| formula | space group | system | measured | method | remark | theoretical bandgap [eV] |
|---|---|---|---|---|---|---|
| Ag2GeSTe2 | Cmc21 | (010) surface, 7.3 Å film | - | DFT (PBEsol) | - | 0.50 |
| Ru$_3$CuAl$_2$ intermetallic | P$\bar{3}$m1 | (11$\bar{2}$0) facet, 6.3 Å thick film | - | HISS | - | 0.00 |
| silver mercury bromide (Ag$_2$HgBr$_4$) | Fmm2 | - | - | hybrid DFT (HSE06) | - | 2.53 |
| Cd3Hg9S10Se2 | Pm | - | - | hybrid DFT (HSE06) | - | 0.37 |
| AcHO$_2$ | P2$_1$ | (1 0 0) facet, 4.2 Å thick film | - | hybrid DFT (HSE06) | - | 4.21 |
| Ga$_2$GeBi | I$\bar{4}$2d | - | - | r2SCAN+SOC | - | 0.00 |
| scandium iron oxide (ScFeO$_3$) | Pnma | - | - | hybrid DFT (HSE06) | - | 2.19 |
| TiRh$_3$ intermetallic | - | (111)-oriented slab, approximately 13 Å thick | - | DFT (r2SCAN) | - | 0.00 |
| Sc$_7$TiMo$_2$Al$_6$ intermetallic | C2 | - | - | DFT (PBEsol) | - | 0.00 |
| lanthanum cobalt palladium phosphide (LaCoPdP$_2$) | - | (110)-oriented slab, approximately 8 Å in thickness, {100}-oriented in the parent tetragonal frame, iron in place of the outermost cobalt | - | DFT (PBEsol) | - | 0.00 |
| ordered Ta$_{0.5}$Nb$_{0.5}$Mo$_6$ | R$\bar{3}$ | - | - | hybrid DFT (HSE06) | - | 0.00 |
| MgMnRhPt intermetallic | - | (110)-oriented slab, about 9 Å thick, with zinc in place of the outermost magnesium | - | HISS | - | 0.00 |
| YRh$_2$Zn$_2$ intermetallic | P4/mbm | (1 0 0) facet, 18.0 Å thick film | - | HSE12 | - | 0.00 |
| Au2LiPO4 | I-4 | - | - | hybrid DFT (HSE06) | doubtful | 1.03 |
| Cr$_3$Fe intermetallic | R$\bar{3}$m | - | - | hybrid DFT (HSE06) | - | 0.00 |
| BiSBr | P2$_1$/m | - | BiSBr (Pnma): band gap 1.95 eV (experimental value quoted from Springer Materials) | r2SCAN+D3(BJ) | - | 1.70 |